* MnP-type iron arsenide, external pressure of 5 GPa: DFT (PBE) lattice parameter a 5.422 angstrom, lattice parameter b 3.228 angstrom, cell parameter along the c axis 5.985 angstrom, density 8.292 g/cc, average nearest-neighbor distance ⟨d_NN⟩ 2.317 angstrom, minimum first-shell distance around Fe 2.317 angstrom; vs measured: FeAs (MnP-type (B31) orthorhombic, Pnma): a = 5.456, c = 6.031 Å (4 K, Pnma setting, neutron powder diffraction, on the paper's own axes); FeAs (Pnma) at ambient pressure: density = 7.83 g/cm³
* Zn₄InGaO₇ (No. 194), (0001)-plane biaxial strain: -2.4%: DFT (PBE) lattice parameter a 3.245 angstrom, cell parameter along the c axis 33.97 angstrom, density 5.983 g/cc, average nearest-neighbor distance ⟨d_NN⟩ 1.987 angstrom, minimum first-shell distance around O 1.874 angstrom, d_max from O to its first coordination shell 2.191 angstrom; vs measured: unstrained Zn4InGaO7 ((1,4)-type, P63/mmc): a = 3.284, c = 32.89 Å
* Ga₂BAs₃ (No. 44), (010)-plane biaxial strain: -3%: DFT (PBE) lattice parameter a 3.706 angstrom, lattice parameter b 11.71 angstrom, cell parameter along the c axis 5.347 angstrom, density 5.369 g/cc, average nearest-neighbor distance ⟨d_NN⟩ 2.207 angstrom, minimum first-shell distance around As 2.085 angstrom
* Fe₂CoCu (No. 10): DFT (PBE) lattice parameter a 4.419 angstrom, lattice parameter b 2.524 angstrom, cell parameter along the c axis 4.425 angstrom, density 8.386 g/cc, average nearest-neighbor distance ⟨d_NN⟩ 2.524 angstrom, β angle of the conventional unit cell 110.0 deg
* Ag₂Ni₃Sn₂ (No. 8), (010)-plane biaxial strain: -4.5%: DFT (PBEsol) lattice parameter a 11.41 angstrom, lattice parameter b 4.229 angstrom, cell parameter along the c axis 4.920 angstrom, density 9.562 g/cc, average nearest-neighbor distance ⟨d_NN⟩ 2.443 angstrom, minimum first-shell distance around Ag 2.521 angstrom
* CoPdSi₂ (No. 4), (001)-plane biaxial strain: -0.5%: DFT (PBE) lattice parameter a 4.617 angstrom, lattice parameter b 4.640 angstrom, cell parameter along the c axis 4.685 angstrom, density 7.333 g/cc, average nearest-neighbor distance ⟨d_NN⟩ 2.399 angstrom, minimum first-shell distance around Pd 2.457 angstrom
* Cr2CN (P-6m2), -3% uniaxial strain along [0001]: DFT (PBE) lattice parameter a 2.719 angstrom, cell parameter along the c axis 10.09 angstrom, density 6.686 g/cc, average nearest-neighbor distance ⟨d_NN⟩ 2.010 angstrom, minimum first-shell distance around C 2.016 angstrom, d_max from C to its first coordination shell 2.018 angstrom
* boron nitride (No. 216): DFT (PBE) lattice parameter a 3.625 angstrom, density 3.461 g/cc, average nearest-neighbor distance ⟨d_NN⟩ 1.570 angstrom, minimum first-shell distance around B 1.570 angstrom, d_max from B to its first coordination shell 1.570 angstrom; vs measured: a = 3.615 Å (zinc blende, high-pressure form), density = 3.45 g/cm³ (cubic (borazon), single crystal)
* Sr₄RhMnO₈ (No. 123): PBE+U lattice parameter a 3.899 angstrom, cell parameter along the c axis 12.66 angstrom
* CdB₂CGe (No. 46), external pressure of 9 GPa: DFT (PBEsol) lattice parameter a 7.084 angstrom, lattice parameter b 6.445 angstrom, cell parameter along the c axis 5.349 angstrom, density 5.948 g/cc, average nearest-neighbor distance ⟨d_NN⟩ 1.799 angstrom, average of the 14 shortest interatomic distances from the Cd site 2.790 angstrom
* CoNiSi₂ (No. 31), (100)-plane biaxial strain: -1%: DFT (PBE) lattice parameter a 3.216 angstrom, lattice parameter b 5.169 angstrom, cell parameter along the c axis 5.742 angstrom, density 6.047 g/cc, average nearest-neighbor distance ⟨d_NN⟩ 2.274 angstrom, minimum first-shell distance around Co 2.289 angstrom
* TiTaSi₄ (No. 22), (010)-plane biaxial strain: -1%: r2SCAN meta-GGA lattice parameter a 4.739 angstrom, lattice parameter b 8.324 angstrom, cell parameter along the c axis 8.502 angstrom, density 6.755 g/cc, average nearest-neighbor distance ⟨d_NN⟩ 2.512 angstrom, minimum first-shell distance around Si 2.490 angstrom
* Ba₄Zr₃MnO₁₂ (No. 123): PBE+U lattice parameter a 4.199 angstrom, cell parameter along the c axis 16.55 angstrom
* Ni₆CuO₈ (No. 225): PBE+U lattice parameter a 8.379 angstrom
* dhcp Al (P63/mmc), +2% biaxial strain in the (0001) plane: DFT (PBE) lattice parameter a 2.911 angstrom, cell parameter along the c axis 9.250 angstrom, density 2.641 g/cc, average nearest-neighbor distance ⟨d_NN⟩ 2.859 angstrom, minimum first-shell distance around Al 2.859 angstrom, d_max from Al to its first coordination shell 2.911 angstrom; vs measured: unstrained Al (phase not stated): density = 2.7 g/cm³ (293 K, cubic)
* GeF2 (P212121), -1.5% biaxial strain in the (100) plane: rev-vdW-DF2 lattice parameter a 4.713 angstrom, lattice parameter b 5.127 angstrom, cell parameter along the c axis 7.828 angstrom, density 3.884 g/cc, average nearest-neighbor distance ⟨d_NN⟩ 1.908 angstrom, minimum first-shell distance around F 1.901 angstrom; vs measured: GeF2 (P212121): a = 4.682, b = 5.158, c = 8.312 Å (diffraction, on the paper's own axes); unstrained GeF2 (orthorhombic, P212121): density = 3.64 g/cm³ (298 K)